Within r2SCAN, AlGaO3(11-20) surface [No. 161] (film thickness 9.8 Å) is found to have a calculated min. direct gap of 2.852 eV. Experiment gives AlGaO3 (alloy, R-3c) a band gap of 6.45 eV (film, XPS energy-loss onset). An atomically thin sheet of WSeTe [No. 186] (3-layer) was studied in rVV10, where its calculated min. direct gap equals 0.172 eV. Within LDA, Zn2CdSSe2(010) surface [No. 8] (film thickness 4.1 Å) is found to have a calculated min. direct gap of 2.171 eV. Within HSE06@PBE, a (100)-oriented surface of silver thiophosphate (Ag3PS4) [No. 31] (film thickness 11.3 Å) is found to have a calculated min. direct gap of 2.925 eV. Measurements on bulk Ag3PS4 (Pmn21) find a band gap of 2.43 eV (powder, diffuse reflectance). Within HSE06, GeSb2Se2Te2 [No. 8] (remark: doubtful: the step to a band edge, which was taken from another method's bands, may not hold here) is found to have a calculated min. direct gap of 0.298 eV. Within revTPSS, zinc-blende HfC [F-43m] is found to have a calculated min. direct gap of 0.271 eV. zinc-blende magnesium selenide(110) surface [No. 216] (film thickness 12.6 Å) was studied in HSE06@PBE, where its calculated min. direct gap equals 3.691 eV. Experiment gives bulk MgSe (zinc blende, F-43m) a band gap of 4.05 eV (300 K). A film, in (100) orientation, of GaInO3 (around 13 Å in thickness, indices relative to the ordered structure's axes, outermost In exchanged for Al) was studied in HSE06@PBE, where its calculated min. direct gap equals 3.669 eV. Within PBE0@PBE, Ge2AsP [No. 8] is found to have a calculated min. direct gap of 1.173 eV. SnGe(0001) surface [No. 166] (14.3 Å slab, dangling bonds saturated with H) was studied in PBEsol (remark: doubtful: the gap is so narrow that the bands may be crossed or inverted), where its calculated min. direct gap equals 0.027 eV. Within GLLB-SC, thortveitite-type yttrium disilicate(110) surface (film thickness 5.4 Å) is found to have a calculated min. direct gap of 8.140 eV. Sb2Se2Te [No. 166] was studied in HSEsol, where its calculated min. direct gap equals 0.351 eV.